At the PBE level, tetragonal O6 Pb2 Sn1 Ti1 (I4mm) ((001) in-plane biaxial strain of +0.5%) shows a lattice strain perpendicular to the (001) planes of -0.978 %.
According to MACE-MPA-0+D3(BJ) (machine-learned potential), orthorhombic Ge1 O6 Si2 (C222) ((001) in-plane biaxial strain of +0.75%) has a strain energy per atom of 0.609 meV/atom and a mean in-plane normal stress in the tension-positive convention of 0.896 GPa.
According to r2SCAN, hexagonal Co4 Ge1 Ni1 (P-6m2) (at 2.5 GPa) has a volume of 11.1 A^3/atom.
At the r2SCAN level, cubic BaTiO3 shows a volume of 12.8 A^3/atom. In the lab, it shows a volume of 12.87 Å³/atom (diffraction).
At the GLLB-SC level, a nanosheet of Al2 Cl1 N1 shows an orientationally averaged effective hole mass (harmonic average) of 1.401 m_0.
According to r2SCAN, orthorhombic In2 Se4 Zn1 (Ama2) has an orientationally averaged effective hole mass (harmonic average) of 0.332 m_0.
At the r2SCAN level, TlVO3 (Pbcm) shows a volume of 16.7 A^3/atom.
According to PET-OMat-S (machine-learned potential), tetragonal Al1 Ru1 Ta1 Ti1 (P4mm) has an elastic tensor component C44 of 80.21 GPa, a VRH Poisson's ratio of 0.317, a polycrystalline longitudinal elastic wave velocity vl of 5.104 km s⁻¹, a polycrystalline shear wave velocity of 2.643 km s⁻¹ and a Debye temperature derived from elastic moduli of 349.6 K.
According to r2SCAN+rVV10, TiCoCuNi (P4mm) has a net magnetization of 0.14 μ_B/atom.
According to PBE, a sheet of PtSe2 (on the lattice of PtS2) has an ionization potential of 5.28 eV.
At the PET-OMat-S (machine-learned potential) level, monoclinic As3 Ga3 N8 (Pm) shows a polycrystalline shear modulus in the Voigt-Reuss-Hill approximation of 57.94 GPa and an aggregate Young's modulus Y (VRH) of 143.1 GPa.
At the PBEsol level, NbN (Fm-3m) (on the lattice of ZrN) shows a mean nearest-neighbour distance of 2.272 Å and an average Nb-site bond length (6 nearest neighbors) of 2.272 Å.
According to r2SCAN, Mg5ZnO6 (P31m) (+2% biaxial strain in the (10-10) plane) has a c of 5.184 Å, a theoretical density of 3.257 g/cc, a mean nearest-neighbour distance of 1.977 Å, a minimum first-shell distance around Mg of 1.972 Å, a maximum first-shell bond length around magnesium of 1.997 Å and a lattice strain perpendicular to the (10-10) planes of -1.849 %.
According to PET-MAD-S 1.6 (machine-learned potential), wurtzite BP (P63mc) has a ΔHf of -0.48 eV/atom. In experiments on BP (F-43m), the formation enthalpy is -115.5 kJ/mol (298 K, fluorine combustion calorimetry).
At the PBE+D3(BJ) level, rhombohedral In2 S3 (R-3m) shows a volume of 22.0 A^3/atom. In experiments on In2 S3 (R-3c), the volume is 21.83 Å³/atom (diffraction).
According to SevenNet-l3i5 (machine-learned potential), CrWN2 (P-3m1) (-1% uniaxial strain along [0001]) has a volume of 9.1 A^3/atom.
At the vdW-DF-C09 level, monoclinic Ge1 Mg2 O2 Se2 (Cm) (ε_[010] = -3%, uniaxial) shows an electron effective mass m* of 0.27 m_0.
At the HSE06@PBE level, γ-WO3 (ε_[001] = -0.8%, uniaxial) (remark: doubtful: the cells may differ in a second way, such as a distortion that only some of them made, so their differences needn't come from the stated change) shows a computed direct band gap of 2.958 eV. Experimentally, unstrained WO3 (P21/c) has a smallest direct gap of 3.5 eV (direct optical gap, photoelectrochemical).
According to r2SCAN, orthorhombic C2 W1 Zr1 (Pmm2) (ε_[001] = -3%, uniaxial) has a maximum first-shell bond length around zirconium of 2.410 Å and an average transverse strain of 0.691 %.
At the PBE level, hexagonal Mo3 N4 Nb1 (P-6m2) ((10-10) plane strained biaxially by +2%, remaining dimensions unchanged) shows a computed Eg of 0.00 eV.
At the PBE level, TiNb3Li4 (Im-3m) shows a volume of 15.4 A^3/atom.
At the HSE06@PBE level, orthorhombic Al3 As3 Ga2 P2 (Imm2) ((100) in-plane biaxial strain of -1%) shows a computed direct band gap of 2.010 eV.
At the PBEsol level, trigonal Au1 In1 Ni2 Sb1 (P3m1) shows a ΔHf of -0.20 eV/atom.
At the PBE level, rhombohedral Cd4 Se4 Te1 Zn1 (R3m) (ε_[0001] = +2%, uniaxial) shows a computed Eg of 0.00 eV.
At the PBEsol level, Sc3Al2N5 (R-3m) (+1.5% shear strain between [1-100] and [0001]) shows an orientationally averaged effective hole mass (harmonic average) of 0.442 m_0, a strain energy per atom of 1.027 meV/atom and a σ_shear of 2.189 GPa.
At the PBEsol level, rhombohedral Al1 As1 In1 P1 (R3m) ((0001) in-plane biaxial strain of +1%) shows a volume of 24.4 A^3/atom.
At the PBE level, Ni shows an elastic tensor component C12 of 157.6 GPa, an elastic tensor component C44 of 128.0 GPa, a max. atomic spin moment ms of 0.606 Bohr magnetons, a VRH Poisson's ratio of 0.295, a polycrystalline longitudinal elastic wave velocity vl of 5.980 km s⁻¹ and a polycrystalline shear wave velocity of 3.225 km s⁻¹. In the lab, it shows a C12 of 147.3 GPa (fcc), a C44 of 123.5 GPa (single crystal, 298 K), an ordered moment of 0.6 μB (fcc, for Ni, 0 K, neutron diffraction), a Poisson's ratio of 0.31 (polycrystal, 295 K), a longitudinal speed of sound of 5.63 km/s (293 K, isotropic solid) and a transverse speed of sound of 3 km/s (approximate).
At the PET-OMAD-S (machine-learned potential) level, cubic Ag1 Mg1 Sn1 Zn1 (F-43m) shows a ΔHf of -0.03 eV/atom.
At the PET-OMat-S (machine-learned potential) level, trigonal Ba1 Ca2 S3 (P-3m1) shows a lowest optical phonon frequency at Γ (imaginary shown as negative) of 83.21 cm⁻¹.
At the PBEsol level, SnS2 (Fm-3m) shows a computed Eg of 0.00 eV. Experiment gives SnS2 (CdI2 type, berndtite, P-3m1) a band gap of 2.2 eV.
At the PBE level, GaAlN2 (Cm) shows a computed Eg of 2.77 eV.
According to PBEsol, rhombohedral Pb5 S3 Se2 (R-3m) has a ΔHf of -0.54 eV/atom.